| compound | symmetry | case | experiment | theory | remark | result |
|---|---|---|---|---|---|---|
| AsRuTa | No. 62 | - | - | PBEsol | - | volume 15.0 Å³ per atom |
| LiPt(100) slab | No. 221 | - | - | r2SCAN+rVV10 | - | surface energy 1.68 J/m² |
| Au₂BaTh₂ | No. 139 | - | - | r2SCAN | - | density 11.09 g/cm³; energy above competing phases -6 meV/atom; cohesive energy 4.75 eV/atom; states at Fermi level 0.74 per eV per atom |
| Ag₃O | No. 176 | - | - | r2SCAN | - | density 9.30 g/cm³; energy above competing phases 173 meV/atom; cohesive energy 2.82 eV/atom; states at Fermi level 0.23 per eV per atom |
| CuGeP2 | I-42d | (101) surface | - | r2SCAN | - | surface energy 0.87 J/m² |
| TiN electrode on a dielectric bilayer of 1.8 nm HfO₂ and 0.5 nm SiO₂ with 1 lanthanum, 3 nitrogen and 4 tungsten atoms in the capping, oxygen and contact planes respectively | - | - | - | PBE | - | work of separation 5.31 J/m² |
| GdLiO₂ | No. 11 | - | - | r2SCAN | - | density 5.85 g/cm³; cohesive energy 5.83 eV/atom |
| ClMoNbO₅(012) slab | No. 6 | - | - | HSE06, with the vacuum from r2SCAN+rVV10 | - | ionisation energy by HSE06 9.07 eV; electron affinity by HSE06 at the most stable face 5.90 eV |
| Cs₂O₃Te | No. 150 | - | - | r2SCAN | - | volume 26.6 Å³ per atom |
| LiAgO2 | I4122 | (110) surface | - | r2SCAN+rVV10 | - | ionization energy 5.85 eV |
| Th7Pt3 | P63mc | - | - | r2SCAN+rVV10 | - | density 13.17 g/cm³; energy above competing phases -6 meV/atom; cohesive energy 7.11 eV/atom; states at Fermi level 1.09 per eV per atom |
| InZr2SbO8 | C2/m | - | - | r2SCAN | - | binding energy of a hydrogen-like acceptor 135.88 meV; orbital radius of a hydrogen-like acceptor 3.0 Å; binding energy of a hydrogen-like donor 20.88 meV; orbital radius of a hydrogen-like donor 18.0 Å; static permittivity that screens a point charge 19.0 |
| cation-initiated ZnSe on Ga₃InAs₄ under +0% strain | - | - | - | PBEsol | - | size of the barrier's strain 2.37 % |
| NpGeS | Pmmn | - | - | r2SCAN | - | density 8.75 g/cm³; energy above competing phases 30 meV/atom; cohesive energy 5.08 eV/atom; states at Fermi level 0.57 per eV per atom |
| In₂S₄Zn | No. 11 | - | - | r2SCAN+rVV10 | - | magnetic moment 0.00 μB per atom |
| GaSe containing 10^17.68 Cd atoms/cm³, grown at 900 °C and anion richness 0.77 (0 = anion-poor, 1 = anion-rich) | - | - | - | HSE06 defect energies in mass action | in holes, at the solubility limit | log10 of the doping limit per cm³ 16.16 |
| K2Na2WO5 | C2/c | element: Na, temperature: 600, vacancies: 2 | - | PET-MAD, by classical dynamics | an upper limit | log10 of Na's tracer diffusion coefficient (or its upper limit) at 600 K with 2% of its sites empty, in dynamics under a universal potential -7.66 cm²/s; log10 of Na's ionic conductivity (or its upper limit) at 600 K with 2% of its sites empty, in dynamics under a universal potential -3.10 S/cm |
| NO₅V | No. 11 | - | - | G₀W₀@r2SCAN | - | calculated band gap by G0W0 3.66 eV |
| AuLa₂Pd(001) slab | No. 38 | - | - | RPBE | - | adsorption energy of N by RPBE -0.91 eV |
| Pd₇Sb | No. 225 | - | - | r2SCAN | - | formation energy -0.23 eV per atom |
| clinopyroxene-type LiO₃V | - | - | band gap 3.1 eV (powder, 295 K, diffuse reflectance) | HSE06 | - | calculated least direct gap 4.78 eV |
| YScAu | Pnma | - | - | r2SCAN | - | magnetic moment 0.00 μB per atom |
| Ni₃RbSn₅(0001) slab | No. 191 | no spin | - | PBE | - | surface energy 0.22 J/m² |
| chalcopyrite CuGaSe₂ | - | - | - | r2SCAN+rVV10 | - | magnetic moment 0.00 μB per atom |